compound & symmetry & theory & volume [Å³/atom] & expt. \\
\hline
niobium vanadium oxide NbVO$_4$ & Pmn2$_1$ & GGA-PBEsol & 12 & - \\
magnesium tin selenide MgSn$_4$Se$_5$ & I4/m & LAK & 29 & - \\
η-AuSn4 & Ccce & r²SCAN & 26 & AuSn4 (Aea2): volume 24.84 Å³/atom (diffraction) \\
Hf2 S2 Se4 Sn1 & P3m1 & r2SCAN+rVV10 & 25 & - \\